Benchmark for K2Zr3OF12 (R-3m)

Volume. Calculations give 13.63 Å³/atom with r²SCAN. Experiment gives 13.69 Å³/atom (diffraction).